Computed values

DD-r2SCANH run on Be2Cd2Se3S [No. 8] finished: calculated minimum direct band gap = 2.944 eV
HSE06 hybrid DFT run on KInCl4 [No. 82] (remark: doubtful: it relaxed to a cell whose proportions differ from the given one's by over 8%) finished: calculated minimum direct band gap = 5.352 eV
HSE06 hybrid DFT run on CaF2 [Fm-3m], -1.5% uniaxial strain along [110] finished: calculated minimum direct band gap = 9.723 eV [experiment: unstrained CaF2 (Fm-3m): smallest direct gap = 12.1 eV (far-UV reflectance)]
r2SCAN+D3(BJ)-ATM+SOC run on Li2ThBr2I4 [No. 12] finished: calculated minimum direct band gap = 3.299 eV
B3PW91 run on Zr2N2Se [No. 164] finished: calculated minimum direct band gap = 2.885 eV
HISS run on Cd3HgZn2Te6 [No. 8], +1% biaxial strain in the (100) plane finished: calculated minimum direct band gap = 1.666 eV, strain energy Es = 1.061 meV/atom, mean in-plane stress σ∥ (positive = tensile) = 0.519 GPa
HSE06 hybrid DFT run on Mg3BN3 [P63/mmc], +1.5% uniaxial strain along [1-100] finished: calculated minimum direct band gap = 2.403 eV
TASK run on Pb4SSe2Te [P4/mmm] finished: calculated minimum direct band gap = 0.966 eV